Simulation summary

formula  space group  system  method  remark  heat of formation [eV atom⁻¹]  observed
(Nb₀.₉₃₇₅Bi₀.₀₆₂₅)₂O₅  C2/c  random-alloy phase  r²SCAN  -  -2.8  -
Y₅Ge₁.₅Sn₁.₅  P6₃/mcm  random-alloy phase  r²SCAN  -  -0.9  -
LaLuO₃  Ia3̄  random-alloy phase  r²SCAN  -  -3.7  -
BaMo₀.₇₅W₀.₂₅O₄  I4₁/a  random-alloy phase  r²SCAN  -  -2.8  -
Sc₃RhC₄  Immm  -  r²SCAN  -  -0.6  -
HgTe0.486S0.514  F-43m  random alloy  r2SCAN+rVV10  -  -0.2  -
BaAl₄O₇  Pnma  -  r²SCAN  -  -3.3  -
Na₂TeI₆  R3̄  -  r2SCAN+rVV10  -  -0.7  -
La₂Cr₂Si₂C  I4/mmm  -  r2SCAN+rVV10  -  -0.4  -
Ta₀.₇₅Au₀.₂₅  Im3̄m  random-alloy phase  r²SCAN  -  0.0  -
triclinic CuWO4  P-1  -  r²SCAN  -  -1.8  formation enthalpy -1.9088 eV/atom (298 K)
Pt₀.₇₅Sc₂.₂₅In  Pm3̄m  random-alloy phase  r²SCAN  The cell didn't keep the structure that is given, since its atoms moved up to 2.8 Å from their sites and it was strained by 13%, so its values are those of a distorted form  -0.7  -
Sc₀.₇₃₃Ca₀.₂₆₇Si  Cmcm  random-alloy phase  r²SCAN  -  -0.7  -
Mo₀.₂₅W₀.₇₅Se₂  P6₃/mmc  random-alloy phase  r2SCAN+rVV10  -  -0.7  -
Ge0.75Fe0.25Se2  I-42d  random alloy  r2SCAN+rVV10  -  -0.2  -
Mo(Se₀.₂₅Te₀.₇₅)₂  P6₃/mmc  random-alloy phase  r2SCAN+rVV10  -  -0.4  -
In₂AlF₅  I4mm  -  r2SCAN+rVV10  -  -2.7  -
D024 TiPd₃  -  -  r²SCAN  -  -0.7  formation enthalpy -260 kJ/mol, or -0.674 eV per atom
Zr(O₀.₈₇₅S₀.₁₂₅)₂  P2₁/c  random-alloy phase  r²SCAN  The cell didn't keep the structure that is given, since its atoms moved up to 1.0 Å from their sites, so its values are those of a distorted form  -3.4  -
Ta₀.₇₅V₀.₂₅  Im3̄m  random-alloy phase  r²SCAN  -  0.0  -
(Gd₀.₆₂₅Y₀.₃₇₅)₂Ti₂O₇  Fd3̄m  random-alloy phase  r²SCAN  -  -3.6  -
V₃Ge₀.₂₅Ga₀.₇₅  Pm3̄n  random-alloy phase  r²SCAN  -  -0.3  -
2H-CuAlO2  P63/mmc  -  r²SCAN  -  -2.3  -
Mo₀.₇₅V₀.₂₅O₂  P4₂/mnm  random-alloy phase  r2SCAN+U  -  -2.1  -
Ba₃InN  P1̄  -  r2SCAN+rVV10  -  -0.6  -
Ni0.75Mg0.25Ta2O6  P42/mnm  random alloy  r2SCAN+U  -  -2.9  -
LuHI₂  P6₃/mmc  -  r2SCAN+rVV10  -  -1.3  -
(V₀.₇₅Al₀.₂₅)₂O₃  C2/c  random-alloy phase  r2SCAN+U  -  -2.7  -
LaFeB  P4/nmm  -  r2SCAN+rVV10  -  -0.2  -
GeS0.625Se0.375  Pnma  random alloy  r2SCAN+rVV10  -  -0.2  -
(Nb₀.₈₇₅Fe₀.₁₂₅)₂O₅  C2/c  random-alloy phase  r²SCAN  -  -2.6  -
AuSe₂Br  Cm  -  r2SCAN+rVV10  -  -0.1  -